Simulation summary

According to r2SCAN, Mn₂FeGeO₈H [Pm] has a mass density of 5.27 g/cm^3 and a cohesion energy of 4.85 eV atom⁻¹.

According to r2SCAN, PbYNa [F4̄3m] has a mass density of 5.45 g/cm^3 and a cohesion energy of 3.05 eV atom⁻¹.

At the PBE level, alpha-CsCl shows an average volume per atom of 37.2 Å^3/atom. As measured, CsCl (Pm-3m) has a volume of 34.84 Å³/atom (diffraction).

At the r2SCAN level, CoNa₂Se₂ [Ibam] shows a largest local moment of 2.23 μB, a Js of 0.00 T and an energy gain of the FM state over the most stable alternative spin configuration of -123.1 meV per magnetic atom.